First-principles data

GGA-PBE run on (010) Pb3Se2Te surface [P2_1/m], d_slab = 8.8 Å (remark: doubtful: the k-points may have missed a band edge, or a crossing of bands) finished: calculated Eg (direct) = 1.130 eV
GGA-PBE run on ZnMgO2 [R3m] finished: calculated Eg (direct) = 1.696 eV [lab value: ZnMgO2 (alloy, P63mc): band gap 4.5 eV (film)]
HSE06@PBE run on (010) Sn3HfO8 surface [Cmmm], d_slab = 10.3 Å finished: calculated Eg (direct) = 2.813 eV
r2SCAN meta-GGA run on (11-20) AlScLa2O6 surface [R-3], d_slab = 5.6 Å finished: calculated Eg (direct) = 4.445 eV
PBE0 run on SnSiGe [Cm], (010) surface, 6.3 Å film, hydrogen-capped finished: calculated Eg (direct) = 2.861 eV
r2SCAN meta-GGA run on (110) SnTiS4 surface [Imma], d_slab = 7.5 Å finished: calculated Eg (direct) = 0.844 eV
GGA-PBE run on (0001) corundum-type indium oxide surface, d_slab = 9.8 Å finished: calculated Eg (direct) = 1.357 eV [lab value: bulk In2O3 (cubic bixbyite, Ia-3): band gap 2.9 eV]
HSE06@PBE run on (11-20) Y2SSe2 surface [P-6m2], d_slab = 4.4 Å finished: calculated Eg (direct) = 2.039 eV